compound; symmetry; case; method; remark; result; measured
Ru2SrBaO6; No. 44; -; PBE; -; longest distance from Ba to its first shell of neighbours 3.052 Å; -
SnSi7; Amm2; +2% biaxial strain in the (001) plane; GFN1-xTB (tight binding); -; "energy relative to the unstrained cell 6.430 meV/atom; mean in-plane stress, positive in tension 2.174 GPa"; -
hexagonal La2O3; -; +1.6% biaxial strain in the (0001) plane; r2SCAN; -; strain normal to the (0001) plane -2.062 %; -
Zn3SeTe2; No. 156; -; rSCAN; -; formation energy -0.63 eV per atom; -
ZnHgS2; No. 8; -0.75% biaxial strain in the (010) plane; PBEsol; -; volume 22.0 Å³ per atom; -
AgInS; No. 47; at 15 GPa; PBEsol; -; volume 19.5 Å³ per atom; -
Ni3Pd2Co; No. 38; -3.6% biaxial strain in the (001) plane; PET-OMat-S (machine-learned potential); -; "energy relative to the unstrained cell 23.64 meV/atom; mean in-plane stress, positive in tension -9.250 GPa"; -
Si2CGe; No. 160; -; r2SCAN; -; volume 15.2 Å³ per atom; -
HfZrCN; R3m; -2.25% biaxial strain in the (0001) plane; PBEsol; -; strain normal to the (0001) plane 1.435 %; -
CoTiSi; No. 62; +1.5% uniaxial strain along [010]; PET-MAD-S 1.6 (machine-learned potential); -; "energy relative to the unstrained cell 1.450 meV/atom; uniaxial stress, positive in tension 2.426 GPa"; -
Cr3Mo4TiN8; No. 156; at 6 GPa; r2SCAN; -; density of states within about 0.4 eV of the Fermi level 0.523 states/eV per atom; -
ZnMgSi2N4; No. 4; +1.6% uniaxial strain along [100]; PBE+D3; -; electron effective mass 0.35 electron masses; -
MgAgAs-type SnAuSc; -; -; PBE; -; "shear modulus (Hill average) 43.72 GPa; Young's modulus (Hill average) 112.8 GPa; elastic constant C11 131.7 GPa; elastic constant C12 68.54 GPa; elastic constant C44 54.37 GPa; Poisson's ratio (Hill average) 0.290"; -
PbCo2Re6O18; No. 166; -; PBE+U; -; magnetic moment 0.08 μB per atom; -
PtCoFe2; No. 25; +1.6% biaxial strain in the (001) plane, other dimensions held; PBE+rVV10L; -; magnetic moment 1.97 μB per atom; -
Pd3Co; No. 187; at 2 GPa; LDA; -; calculated band gap 0.00 eV; -
AlN; -; 2D sheet, -1.6% uniaxial strain along a shortest lattice vector; PBE; -; ionization energy 5.32 eV; -
PaNa3F8; No. 139; +2.4% uniaxial strain along [001]; PBEsol; doubtful: two programs disagree under PBEsol; hole mass (harmonic mean over directions) 3.163 m_e; -
SnSb; No. 123; -; PBE; -; volume 29.7 Å³ per atom; SnSb (Fm-3m): volume 28.79 Å³/atom (diffraction)
AlInN2; No. 156; +1.5% uniaxial strain along [0001]; PBE; -; volume 13.3 Å³ per atom; -
alpha-cristobalite SiO2; -; -; r2SCAN; -; "density 2.312 g/cm³; mean distance to the nearest neighbour 1.612 Å; lattice constant c 6.932 Å; shortest distance from Si to another atom 1.612 Å"; density 2.26 g/cm³ (cristobalite, X-ray density, phase in fly ash sintered at 1200 C, X-ray diffraction), a = 4.97, c = 6.92 Å (α cristobalite)
MgHgZn3Te5; R3m; -; PBE+D3; -; volume 31.1 Å³ per atom; -
RbNa3F4; No. 221; -; LDA; doubtful: it includes the strain energy of another functional's geometry; energy relative to the Cmmm order 73.26 meV/atom; -
Sc3In2N5; No. 71; -; PET-OMAD-S (machine-learned potential); -; "shear modulus (Hill average) 113.6 GPa; Young's modulus (Hill average) 283.9 GPa"; -